DFT results

Compound; Symmetry; System; Theory; Result; experiment
rhombohedral RaSrSTe; R3m; -; PBEsol; B0 39 GPa; -
Zr2TaS6; C2/m; -; r2SCAN+rVV10; average DOS within approximately ±0.2 eV of the Fermi level 0.323 states/eV per atom; -
triclinic Co2PdSe4; P1; P1 order; HSEsol; calculated band-gap energy 0.00 eV; -
Cu2ZnSnS4; I-42m; +1.5% uniaxial strain along [110]; BEEF-vdW; volume per atom 21.0 Å³/atom; unstrained Cu2ZnSnS4 (I-4): volume 20.02 Å³/atom (293 K, diffraction)